Within optPBE-vdW, Ta2Mo2C3 [R3m] is found to have a DOS within ~0.2 eV of E_F of 0.481 states/eV per atom.
Within DFT (r2SCAN), TiHfPb2O6 [#146] is found to have a static relative permittivity of 17.9.
Within AM05, LiFeBr4 [I-4] is found to have an average volume per atom of 37.0 Å³ per atom.
Cr2SnGe3 [Amm2] was studied in DFT (r2SCAN) (remark: doubtful: the gap is so narrow that the bands may be crossed or inverted), where its calculated band gap equals 0.03 eV.
NiK2Sr2O2Te2 [#139] was studied in rev-vdW-DF2+SOC (remark: not the ground state), where its DOS within ~0.2 eV of E_F equals 0.353 states/eV per atom, its max. atomic spin moment m_s equals 1.066 μB and its magnitude of the largest atomic orbital magnetic moment equals 0.134 μB.
LaAg4Zn2 [I4/mmm] was studied in PET-OMat-S (machine-learned potential), where its bulk modulus B_0 equals 79 GPa.
GeSi3 [#187] (-1% biaxial strain parallel to (0001)) was studied in DFT (PBEsol), where its average volume per atom equals 20.3 Å³ per atom.
MoLaN3 [#11] was studied in hybrid DFT (HSE06), where its calculated band gap equals 2.36 eV.
RuB [Immm] was studied in DFT (r2SCAN), where its average volume per atom equals 10.3 Å³ per atom.
Within rigid-ion Morse (force field), spinel Mg2GeO4 (-1.5% axial strain in the [001] direction) is found to have an average volume per atom of 10.3 Å³ per atom. As measured, unstrained Mg2GeO4 (Fd-3m) has a volume of 10.01 Å³/atom (diffraction).
AlNiSc [#189] was studied in DFT (r2SCAN), where its a equals 6.766 Å, its lattice parameter c equals 3.573 Å, its mass density equals 4.593 g/cm^3 and its mean nearest-neighbour distance equals 2.568 Å.
Al2InSc2N5 [#107] was studied in PET-OMAD-S (machine-learned potential), where its lowest zone-centre optic mode frequency (negative when imaginary) equals 64.68 cm⁻¹.